Calculated properties

## CaLaNiFeO6 [Pc]
r2SCAN+U results
V/N: 11.1 A^3/atom

## scandium indium nitride (ScIn2N3) [Pnma]
r2SCAN meta-GGA results
V/N: 13.9 A^3/atom

## Ag2ZrGa [Cmcm]
r2SCAN meta-GGA results
V/N: 18.4 A^3/atom

## lithium vanadium molybdenum nitride (Li2VMo3N6) [P6322]
r2SCAN meta-GGA results
V/N: 9.3 A^3/atom

## barium cobalt nitride (Ba2CoN) [I4/mcm]
r2SCAN meta-GGA results
V/N: 28.4 A^3/atom

## Zr2TiB2 [P4/mbm]
r2SCAN meta-GGA results
V/N: 14.3 A^3/atom

## lithium ruthenium oxide (LiRuO3) [R3c]
r2SCAN meta-GGA results
V/N: 9.8 A^3/atom

## zinc zirconium titanium telluride (Zn2ZrTiTe6) [Pmn21]
r2SCAN+rVV10 results
V/N: 28.7 A^3/atom

## gold aluminum phosphide (Au6AlP3) [P-3m1]
r2SCAN+rVV10 results
V/N: 17.1 A^3/atom

## hafnium tin oxide (Hf2SnO6) [Pca21]
r2SCAN+rVV10 results
V/N: 12.0 A^3/atom

## CoGa2VTe6 [P2/m]
r2SCAN+rVV10 results
V/N: 26.3 A^3/atom

## ZrTiO3 [Ibca]
r2SCAN+U results
V/N: 12.4 A^3/atom

## Ca2InSn2 [P4/mnc]
r2SCAN meta-GGA results
V/N: 28.8 A^3/atom

## scandium monosilicide [Immm]
r2SCAN meta-GGA results
V/N: 18.8 A^3/atom

## ruthenium boride (Ru4B) [P63/mmc]
r2SCAN meta-GGA results
V/N: 12.2 A^3/atom

## zinc scandium niobium nitride (ZnScNb2N5) [C2/m]
r2SCAN meta-GGA results
V/N: 11.9 A^3/atom

## molybdenum rhodium boride (Mo4RhB4) [C2/m]
r2SCAN meta-GGA results
V/N: 10.8 A^3/atom

## InAl3N4 [P21]
r2SCAN meta-GGA results
V/N: 11.5 A^3/atom

## yttrium scandium zirconium oxide (YScZrO5) [P21/c]
r2SCAN meta-GGA results
V/N: 12.7 A^3/atom

## intermetallic W2Fe3Co [R-3m]
r2SCAN meta-GGA results
V/N: 12.7 A^3/atom

## copper metasilicate [Pnma]
r2SCAN+U+rVV10 results
V/N: 10.2 A^3/atom
lab value: CuSiO3 (R-3): volume = 15.50 Å³/atom (diffraction)

## barium palladium scandium oxide (BaPdSc2O6) [P312]
r2SCAN meta-GGA results
V/N: 15.8 A^3/atom

## hafnium titanium selenide (HfTiSe3) [P-31m]
r2SCAN+rVV10 results
V/N: 21.8 A^3/atom

## Sc3Si5 [Cmcm], no spin
r2SCAN meta-GGA results
V/N: 17.1 A^3/atom

## CuLa2SiN4 [P-1], spin-unpolarized
r2SCAN meta-GGA results
V/N: 14.9 A^3/atom

## CuSrS2O6 [P21/c]
r2SCAN meta-GGA results
V/N: 14.1 A^3/atom

## iron aluminum silicide (FeAl2Si2) [C2/m]
r2SCAN meta-GGA results
V/N: 13.9 A^3/atom

## FeTaO4 [I41/a]
r2SCAN meta-GGA results
V/N: 10.2 A^3/atom

## TcCCl7 [P-1]
r2SCAN+rVV10 results
V/N: 23.5 A^3/atom

## intermetallic MnCu4Sn [F-43m]
r2SCAN meta-GGA results
V/N: 13.8 A^3/atom

## manganese vanadium telluride (Mn2VTe5) [P1]
r2SCAN+rVV10 results
V/N: 25.8 A^3/atom

## LaV3SiBi [P-6m2]
r2SCAN meta-GGA results
V/N: 20.8 A^3/atom